Calculated properties

WC gives B2 IrAl (Pm-3m) (+1.5% uniaxial strain along [001]) a calculated band gap of 0.00 eV. HSE predicts that MnBeSeTe (P3m1) (at the lattice parameters of ZnBeSeTe) has a calculated band gap of 0.90 eV. HSE gives InTaNi2 (P4/mmm) (at the lattice parameters of AlTaNi2) a calculated band gap of 0.00 eV. SCAN gives V2Pt3 (Immm) (under 3 GPa pressure) a density of states within about 0.2 eV of the Fermi level of 0.763 states/eV per atom. Experiment gives unstrained Mn3Sn2 (Pnma) an ordered moment of 2.3 μB (powder, for Mn, neutron diffraction at low temperature). HSE gives Mn3Sn2 (Pnma) (shear strain of +3.6% between the [100] and [010] directions) a density of states within about 0.4 eV of the Fermi level of 0.347 states/eV per atom, a spin polarisation near the Fermi level of -10.16 % and a largest spin moment on one atom of 4.372 μB. r²SCAN gives Ga3AlPAs3 (Pmm2) (+1.5% uniaxial strain along [100]) a volume of 22.3 Å³ per atom. GGA-PBEsol predicts that Nb2BiS6 (C2/m) ((001) in-plane biaxial strain of -1%) has a calculated band gap of 0.00 eV. PET-OMat-S (machine-learned potential) gives CaTaNbRu3 (I4/mmm) an energy of formation of -0.22 eV per atom.